Bi₃Mn₂ in R-3c, rhombohedral, (10-11) face, 8.5 Å thick film by DFT-PBEsol -> density of states within about 0.2 eV of the Fermi level 0.702 states/eV per atom, spin polarisation near the Fermi level -36.00 %, largest spin moment on one atom 3.761 μB
AgNa₂Cl₃ in C2/m, monoclinic, Zn incorporated on the Ag sublattice, substitution level 1/5 by DD-RSH-CAM -> net spin moment of the cell 1 μB, largest spin moment on one atom 0.420 μB
Sr2ScO3Cl in P4/nmm, (100) surface, 6.1 Å film by DFT-r2SCAN -> surface energy 0.93 J/m²
SrScAgTe3 in P21/m, (010) surface, 8.5 Å film by DFT-HSE06 -> surface energy 0.47 J/m²
MnRh3Pt in P21/m, (010) surface, 7.6 Å film by DFT-PBEsol (remark: not the ground state) -> surface energy 2.62 J/m²
Ga₃PdSc₄ in P4/mmm, tetragonal, (110) face, 11.7 Å thick film by DFT-PBEsol -> density of states within about 0.2 eV of the Fermi level 0.700 states/eV per atom
La₆Mg₄BC in C2/m, monoclinic by PBEsol+D3(BJ) (remark: doubtful: the average over energy may be far from the value at the Fermi level itself, and can even change the other way) -> density of states within about 0.4 eV of the Fermi level 0.969 states/eV per atom
Y₂SrO₄ in Fd-3m, cubic by DD-r2SCANH -> calculated band gap 6.45 eV; vs experimental value: Y2SrO4 (Pnma): band gap = 6.1 eV (vacuum-ultraviolet reflectance)
Zn₄MgO₅ in Immm, orthorhombic, Ag incorporated on the Zn sublattice (site 2 of 2), substitution level 1/20 by r2SCAN+rVV10 -> net spin moment of the cell 1 μB, largest spin moment on one atom 0.414 μB
Ni₁₅CoMn₄ in P4/mmm, tetragonal, Cu incorporated on the Mn sublattice (site 1 of 2), 25% Cu doping by r2SCAN+rVV10 -> density of states within about 0.4 eV of the Fermi level 0.765 states/eV per atom, spin polarisation near the Fermi level -53.29 %, net spin moment of the cell 22.79 μB, largest spin moment on one atom 3.633 μB
Ga₄V₂Sc in I4/mmm, tetragonal, (101) face, 16.0 Å thick film by DFT-HSE06 -> density of states within about 0.2 eV of the Fermi level 0.436 states/eV per atom
AlInTe₃ in R3m, rhombohedral, sheet, 1 ML by vdW-DF3-opt1 -> density of states within about 0.2 eV of the Fermi level 0.349 states/eV per atom
NbNi3 in R-3m, (0001) surface, 6.4 Å film by HSE12 -> work function 4.90 eV
AuCu2Zn in I-4m2, (100) surface, 9.4 Å film by DFT-PBEsol -> surface energy 1.49 J/m²
AgCu2GaS4 in Pmn21 by DFT-r2SCAN -> volume 19.3 Å³ per atom
HgCd₅S₃TeSe₂ in Cm, monoclinic by r2SCAN0 (remark: doubtful: it includes the strain energy of another functional's geometry) -> energy of mixing from Cd5HgS3Te3 and Cd5HgS3Se3 in the Cm structure 10.28 meV/atom